{"compound": "ordered WSe₁.₅Te₀.₅", "system": "ultrathin sheet", "method": "LDA (VWN)", "calculated direct gap Eg,dir [eV]": 1.400}
{"compound": "As4 Ga3 P2 Sb3", "space_group": "Cm, monoclinic", "method": "GGA-PBEsol", "cell volume per atom [Å³/atom]": 23.4}
{"compound": "Ga1 Nb1 O6 Pb2", "space_group": "Amm2, orthorhombic", "method": "HSE06 hybrid DFT", "calculated direct gap Eg,dir [eV]": 3.102}
{"compound": "6H-zinc sulphide", "system": "-4.5% isotropic strain within the (0001) plane", "method": "GLLB-SC", "harmonic mean of the directional hole effective masses [m_0]": 0.479, "measured": "unstrained ZnS (phase not stated): hole mass 0.59 m_e"}
{"compound": "HfZrO4", "space_group": "Pc", "system": "at 7.5 GPa", "method": "HSE03", "calculated direct gap Eg,dir [eV]": 5.606}
{"compound": "ordered Hf₀.₅Zr₀.₅", "space_group": "P6̄m2, hexagonal", "system": "+2% isotropic strain within the (0001) plane", "method": "GGA-PBEsol", "unit-cell edge length a [Å]": 3.231, "c [Å]": 4.989, "ρ_calc [g/cm^3]": 9.930, "average nearest-neighbor distance ⟨dNN⟩ [Å]": 3.115, "shortest Zr nearest-neighbour distance [Å]": 3.115, "maximum first-shell bond length around zirconium [Å]": 3.231}
{"compound": "Ge2 Sb1 Sc1 Se5", "space_group": "P3m1, trigonal", "method": "DFT-LDA", "calculated direct gap Eg,dir [eV]": 0.633}
{"compound": "CoNiCuAl3", "space_group": "Cmcm", "method": "WC", "electronic density of states near the Fermi level (within about 0.4 eV) [states/eV per atom]": 0.487}
{"compound": "ordered AlAs₀.₅Sb₀.₅", "space_group": "P3m1, trigonal", "method": "GGA-PBEsol", "ρ_calc [g/cm^3]": 3.997, "average nearest-neighbor distance ⟨dNN⟩ [Å]": 2.529, "unit-cell edge length a [Å]": 4.177, "Al-site bond length averaged over the 4 nearest neighbours [Å]": 2.569}
{"compound": "Fe1 Ho1 Sn2 Tb2", "space_group": "Pnma, orthorhombic", "method": "GGA-PBE", "formation enthalpy [eV atom⁻¹]": -0.49}
{"compound": "ordered Mg₀.₅Zn₀.₅Te", "space_group": "P3m1, trigonal", "method": "PBE0", "calculated energy band gap [eV]": 2.76}
{"compound": "layered hexagonal aluminum nitride", "method": "MACE-MPA-0+D3(BJ) (machine-learned potential)", "cell volume per atom [Å³/atom]": 9.7, "measured": "AlN (P63mc): volume 10.43 Å³/atom (diffraction)"}
{"compound": "Al1 As2 Ga2 Sb1", "space_group": "P3m1, trigonal", "method": "DFT-LDA", "bulk modulus K [GPa]": 65}
{"compound": "Li1 S1 Sc1 Te1", "space_group": "Pmm2, orthorhombic", "method": "GGA-PBEsol", "ρ_calc [g/cm^3]": 4.045, "average nearest-neighbor distance ⟨dNN⟩ [Å]": 2.497, "unit-cell edge length a [Å]": 4.172, "cell parameter along the b axis [Å]": 4.965, "c [Å]": 4.193, "Li-site bond length averaged over the 2 nearest neighbours [Å]": 2.402}
{"compound": "Heusler VMn2Al", "space_group": "Fm-3m", "method": "GGA-PBEsol", "remark": "doubtful", "unit-cell edge length a [Å]": 5.741, "ρ_calc [g/cm^3]": 6.592, "average nearest-neighbor distance ⟨dNN⟩ [Å]": 2.486, "measured": "a = 5.932 Å (L2_1)"}
{"compound": "HfTa2C3", "space_group": "P-3m1", "method": "MACE-MPA-0 (machine-learned potential)", "cell volume per atom [Å³/atom]": 11.5}
{"compound": "Cd1 In2 Mg2 O8 Si1", "space_group": "Cm, monoclinic", "method": "GGA-PBE", "cell volume per atom [Å³/atom]": 12.4}
{"compound": "Al2PAs", "space_group": "P3m1", "system": "+2.4% shear strain between [1-100] and [0001]", "method": "GGA-PBEsol", "calculated direct gap Eg,dir [eV]": 1.856}
{"compound": "WO3", "space_group": "P4/nmm", "system": "-1% biaxial strain in the (001) plane", "method": "HSE06@PBE", "calculated energy band gap [eV]": 2.23, "measured": "unstrained WO3 (phase not stated): band gap 2.8 eV (orthorhombic)"}
{"compound": "Sr3GeS", "space_group": "P3m1", "system": "on the lattice of Sr3GeSe", "method": "GGA-PBEsol", "remark": "doubtful", "harmonic mean of the directional hole effective masses [m_0]": 0.533}
{"compound": "CuSnO₃ (copper(II) stannate)", "space_group": "Pca2₁, orthorhombic", "method": "MACE-MPA-0 (machine-learned potential)", "Hill-averaged shear modulus GH [GPa]": 58.62, "Young's modulus (Voigt–Reuss–Hill average) [GPa]": 153.1, "Poisson's ratio (Voigt–Reuss–Hill average)": 0.305, "vL (polycrystal) [km/s]": 5.559, "polycrystalline shear wave velocity [km/s]": 2.942, "elastic-constant Debye temperature TD [K]": 436.4}
{"compound": "KSnS2", "space_group": "R-3m", "method": "GGA-PBE", "cell volume per atom [Å³/atom]": 26.6, "measured": "volume 24.89 Å³/atom (diffraction)"}
{"compound": "MgGeP₂ (magnesium germanium phosphide)", "space_group": "Pna2₁, orthorhombic", "method": "MS2", "remark": "doubtful", "electron band mass [m_0]": 0.44}
{"compound": "Fe1 Ni1", "space_group": "Pmmn, orthorhombic", "system": "+2% isotropic strain within the (001) plane", "method": "GGA-PBEsol", "remark": "doubtful", "elastic strain energy [meV atom⁻¹]": 9.495}